At the revPBE+D3, Reuss's bound, as under hydrostatic pressure level, BaZnF4 (Cmc21) shows a bulk modulus of 51 GPa.
According to vdW-DF2, B1 barium sulfide has a bulk modulus of 40 GPa. In the lab, it shows a bulk modulus of 55.1 GPa (diamond-anvil powder XRD).
At the HSE06+D3 level, MgAgAs-type hafnium nickel tin shows a bulk modulus of 152 GPa.
According to PBEsol, Reuss's bound at 300 K, on the crystal relaxed again in that, skutterudite cobalt triantimonide has a bulk modulus of 93 GPa. In experiments on it, the bulk modulus is 84 GPa (skutterudite).
According to DFT-r2SCAN, samarium aluminate perovskite has a bulk modulus of 201 GPa. As measured, it has a bulk modulus of 198 GPa (perovskite, isotropic aggregate).
According to PBEsol, Reuss's bound at 300 K, on the crystal relaxed again in that, Be (beryllium) (#194) has a bulk modulus of 117 GPa. When it is measured, the bulk modulus is 115 GPa (polycrystal, grade I-701-H).
According to r2SCAN+rVV10, W (tungsten) has a bulk modulus of 328 GPa. Measurements on it find a bulk modulus of 308 GPa (bcc, earlier compression experiment).
According to PBEsol, Reuss's bound at 300 K, on the crystal relaxed again in that, rocksalt cesium hydride (#225) has a bulk modulus of 8 GPa. As measured, CsH (Fm-3m) has a bulk modulus of 8 GPa (NaCl structure).
At the revPBE+D3 level, L12 scandium trialuminide shows a bulk modulus of 98 GPa. Experimentally, it has a bulk modulus of 99 GPa (L1_2, 298 K).
At the SCAN level, NbN (niobium nitride) (#225) shows a bulk modulus of 327 GPa. In the lab, NbN (Fm-3m) shows a bulk modulus of 292 GPa (single crystal, from measured single-crystal elastic constants).
At the PBE+D3 level, Mg10Si3O14(OH)4 (#34) shows a bulk modulus of 145 GPa. Experiment gives Mg10Si3O14(OH)4 (superhydrous phase B, Pnnm) a bulk modulus of 142.6 GPa (quartz pressure standard, diamond anvil cell).
At the PET-OMAD, Reuss's bound at 300 K, on a structure that the potential relaxed and DFT didn't level, bcc tantalum shows a bulk modulus of 174 GPa. Experimentally, it has a bulk modulus of 196.3 GPa (bcc, polycrystal, 298 K).
At the r2SCAN+rVV10 level, Na3Li(SO4)2·6H2O (#161) shows a bulk modulus of 37 GPa.
According to vdW-DF3-opt2, rock-salt RbI (Fm-3m) has a bulk modulus of 12 GPa. When it is measured, the bulk modulus is 10.6 GPa (300 K).
At the revPBE, Reuss's bound, as under hydrostatic pressure level, zircon-type gadolinium vanadate shows a bulk modulus of 106 GPa. Experiment gives it a bulk modulus of 114.6 GPa (powder, ultrasonic measurements).
According to AM05, Ir (iridium) has a bulk modulus of 395 GPa. In the lab, Ir (Fm-3m) shows a bulk modulus of 355 GPa (fcc, 300 K).
At the PBE0, Reuss's bound, as under hydrostatic pressure level, FeOCl (iron oxychloride) (#59) shows a bulk modulus of 3 GPa. Experimentally, it has a bulk modulus of 45 GPa (FeOCl type, 6 K, XRD equation of state).
According to vdW-DF-cx, Tl2Cd2(SO4)3 (thallium cadmium sulfate) (#198) has a bulk modulus of 35 GPa.
At the optB86b-vdW level, LiAlSi2O6 (C2/c) shows a bulk modulus of 139 GPa. Experiment gives it a bulk modulus of 123.5 GPa (spodumene, single crystal, 298 K, adiabatic).
At the RPBE level, 211 MAX phase Nb2AlC shows a bulk modulus of 167 GPa. In experiments on it, the bulk modulus is 208 GPa (anvil cell compression).
According to r2SCAN+rVV10, Fe2P (P-62m) has a bulk modulus of 233 GPa. Experimentally, it has a bulk modulus of 165 GPa (powder).
According to revPBE, antifluorite magnesium plumbide has a bulk modulus of 33 GPa. As measured, it has a bulk modulus of 38.6 GPa (Voigt average from measured stiffnesses).
According to r2SCAN0, hcp Sc (P63/mmc) has a bulk modulus of 62 GPa. When it is measured, the bulk modulus is 56.7 GPa (α, hcp, 300 K).
According to AM05, Reuss's bound, as under hydrostatic pressure, rutile GeO2 (P42/mnm) has a bulk modulus of 215 GPa. In experiments on it, the bulk modulus is 250 GPa (rutile type).